Simulation summary

cubic Ba₄Mg₃Cd in Im-3m was studied in PET-OMat-S (machine-learned potential), where its volume per atom equals 41.2 Å³ per atom.
orthorhombic NiPdGe₂ in Pmn2₁ was studied in GGA-PBEsol, where its volume per atom equals 14.5 Å³ per atom.
orthorhombic Ti₃VO₈ in C222 was studied in CHGNet 0.3.0 (machine-learned potential), where its volume per atom equals 11.7 Å³ per atom.
rhombohedral Ca₄Mg₃ in R-3 was studied in GGA-PBEsol, where its volume per atom equals 31.7 Å³ per atom.
Within r²SCAN, monoclinic Pb₄Sn₄S₂Te₃Se₃ in P2/m is found to have a volume per atom of 29.6 Å³ per atom.
In experiments on CeS2 (Pnma), the volume is 22.42 Å³/atom (diffraction). Within SevenNet-0 (machine-learned potential), cubic CeS₂ in Fm-3m is found to have a volume per atom of 23.6 Å³ per atom.
orthorhombic Y₂Cu₂Ga in Cmmm was studied in r²SCAN, where its volume per atom equals 19.9 Å³ per atom.
cubic TaRhCu₄ in F-43m was studied in MACE-MPA-0 (machine-learned potential), where its volume per atom equals 12.8 Å³ per atom.